Simulation summary

EuMg2Bi2 in P-3m1, no. 164
functional: HSE06
calculated band gap: 1.0 eV
experiment: band gap 0.3 eV (powder, thermal gap from Arrhenius fit of intrinsic resistivity)

BiInS2 in R3m
functional: r2SCAN+rVV10
calculated band gap: 0.8 eV

C14H11NO2S in P-1, no. 2
functional: HSE06
calculated band gap: 4.6 eV

C8H10BrN3O2 in Cc, no. 9
functional: HSE06
calculated band gap: 3.1 eV

Rb3ErTm2Te6 in C2/m, no. 12
functional: r2SCAN+rVV10
remark: 4f levels left out
calculated band gap: 1.6 eV

RbYTe2O8 in C2/c, no. 15
functional: HSE06
calculated band gap: 3.9 eV

B8O in Pm, no. 6
functional: HSE06
calculated band gap: 2.9 eV

C8H9F8N4NiP in C2/c, no. 15
functional: HSE06
calculated band gap: 3.9 eV

RaGaSiH in P3m1, no. 156
functional: HSE06
calculated band gap: 1.1 eV

BaPtP2O7 in Pnma
functional: HSE06
calculated band gap: 2.6 eV

Na2ScF5 in Cmcm, no. 63
functional: HSE06
calculated band gap: 8.8 eV

Cr5Ga in Cmmm, no. 65
functional: r2SCAN
calculated band gap: 0.0 eV

YFeRuGe2 in I-4m2, no. 119
functional: r2SCAN
calculated band gap: 0.0 eV

BaCu2HfS4 in I222
functional: HSE06
calculated band gap: 2.4 eV

Ba3V4O13 in C2/c, no. 15
functional: HSE06
calculated band gap: 4.6 eV

Ca3Se2S in P-3m1, no. 164
functional: HSE06
calculated band gap: 3.0 eV

In2GeIBrCl2 in I4mm
functional: r2SCAN+rVV10
calculated band gap: 1.5 eV

ThP4O12 in P-1, no. 2
functional: r2SCAN
calculated band gap: 6.0 eV

SrReN3 in C2/c, no. 15
functional: HSE06
calculated band gap: 3.0 eV

Cu2Au8Sn in Cmmm, no. 65
functional: r2SCAN
calculated band gap: 0.0 eV

LiZnInF6 in P42nm, no. 102
functional: HSE06
calculated band gap: 6.5 eV

ZnMnF5 in C2/c
functional: HSE06
calculated band gap: 3.9 eV

P2TeSe6 in R3
functional: HSE06
calculated band gap: 1.8 eV

IrPd12Pt3 in P4/mmm, no. 123
functional: r2SCAN
calculated band gap: 0.0 eV

NH4Al(BH4)4 in Fddd, no. 70
functional: r2SCAN+rVV10
calculated band gap: 7.1 eV

Ca3InAs3 in Pnma, no. 62
functional: HSE06
calculated band gap: 1.4 eV

NaBaScF6 in P-31c, no. 163
functional: HSE06
calculated band gap: 9.2 eV

Cu2AuZn3 in Cmmm, no. 65
functional: r2SCAN
calculated band gap: 0.0 eV

TlYSiS4 in P21/m, no. 11
functional: HSE06
calculated band gap: 3.4 eV

Ba2GeF8 in C2/m, no. 12
functional: HSE06
calculated band gap: 8.5 eV

ZrGeTeSe3 in Cmc21, no. 36
functional: HSE06
calculated band gap: 0.9 eV

Rb2CuAmCl6 in C2/m
functional: HSE06
calculated band gap: 1.1 eV